Simulation summary

crystal, symmetry, theory, result, observed
ordered Si0.25Ge0.75S1.5Se0.5, P1, r2SCAN+D3(BJ), hole effective mass mh* harmonically averaged over directions 1.733 m0; highest phonon frequency at q = 0 for the cell used in the calculation 551.4 cm⁻¹; ΔE_mix vs. Cm Si2S3Se and Cm Ge2S3Se 2.791 meV atom⁻¹, -
MgNa2Cl4, Cmmm, r2SCAN+D4, lowest q = 0 optical phonon frequency ν_opt (minus sign if imaginary) 89.46 cm⁻¹; average ε∞ 2.409; directionally averaged long-wavelength refractive index 1.552, "MgNa2Cl4 (Pbam): refractive index = 1.6 (at 589 nm, greatest principal value)"
BiY2O2, I4/mmm, r2SCAN-L, volume 20.1 Å^3/atom, -
Zn4Sc3Si2, P-62m, r²SCAN, phonon contribution to the basal-plane electrical resistivity at 300 K 36.24 μΩ cm; phonon-limited resistivity along the c axis at 300 K 36.56 μΩ cm; e-ph coupling constant 0.246; mean free path le of conduction electrons at 300 K 8.190 nm, -
TiZnCuAgSe4, I-4, GW (G0W0 from HSE06), "computed direct gap Eg,dir 2.131 eV", -
ordered Ta0.5Nb0.5W, C2/m, GGA-PBEsol, ν_VRH 0.351; aggregate compressional wave velocity VP 4.786 km s⁻¹; polycrystalline transverse sound velocity 2.291 km s⁻¹; Debye temperature from elastic constants 301.6 K, -
SnZnTe2, R-3m, r²SCAN, DOS near EF (about ±0.2 eV) 0.167 states/eV per atom, -
zinc oxide, R3m, r²SCAN, volume 11.9 Å^3/atom, "ZnO (P63mc): volume = 11.90 Å³/atom (293 K, diffraction)"